Calculated properties

compound & symmetry & system & expt. & theory & enthalpy of formation [eV atom⁻¹] \\
\hline
hexagonal Cs2CuInCl6 & P6_3mc, #186 & - & - & r2SCAN+rVV10 & -1.7 \\
orthorhombic ZrVP & Pnma, #62 & - & - & DFT-PBE & -1.1 \\
orthorhombic CsBiHf2O6 & Pmc2_1, #26 & - & - & DFT-PBEsol & -2.7 \\
monoclinic CsW2Mo2Cl13 & C2, #5 & - & - & r2SCAN+U+rVV10 & -1.3 \\
tetragonal CaMnAs & P4/nmm, #129 & - & - & DFT-PBE & -0.6 \\
orthorhombic nickel chromate & Cmcm, #63 & - & - & r2SCAN+U & -1.6 \\
BaLaCo2O5 & P4/mmm & - & - & DFT (r2SCAN) & -2.3 \\
NaLaVO4 & P4/nmm & - & - & DFT (r2SCAN) & -3.0 \\
SrCu2As2 & I4/mmm & - & - & DFT-PBE & -0.5 \\
KNiInF6 & P-31c & - & - & r2SCAN+U & -2.7 \\
BeCN2 & P63/mmc & - & - & r2SCAN+rVV10 & -0.3 \\
orthorhombic VW2ReB4 & Pmm2, #25 & - & - & DFT (r2SCAN) & -0.5 \\
Lu5AgSe8 & C2/m & - & - & r2SCAN+rVV10 & -1.8 \\
La2Lu4O9 & C2/m & - & - & DFT (r2SCAN) & -3.7 \\
MgCl2 & Pnnm & no spin & MgCl2 (chloromagnesite, R-3m): formation enthalpy = -153.28 kcal/mol & DFT-PBE & -1.9 \\
tetragonal Cs2TeAt4I2 & I4/mmm, #139 & - & - & r2SCAN+rVV10 & -0.8 \\
tetragonal Al2CrSe4 & I4/m, #87 & - & - & DFT (r2SCAN) & -0.9 \\
orthorhombic Sr6PtHg3 & Immm, #71 & - & - & DFT (r2SCAN) & -0.5 \\
orthorhombic TmPtAl & Pnma, #62 & - & - & DFT-PBE & -1.2 \\
CrB-type ZrNi & - & - & formation enthalpy = -0.523 eV per atom (give or take 0.016, by direct synthesis calorimetry) & r2SCAN+rVV10 & -0.5 \\
ThMnBiN & P4/nmm & - & - & r2SCAN+rVV10 & -1.1 \\
orthorhombic Cd2SnBi3 & Imm2, #44 & - & - & DFT (r2SCAN) & 0.1 \\
hexagonal LuNiPb & P-62m, #189 & - & - & DFT (r2SCAN) & -0.4 \\
tetragonal Li3Rh2In3 & I-42d, #122 & - & - & DFT (r2SCAN) & -0.5 \\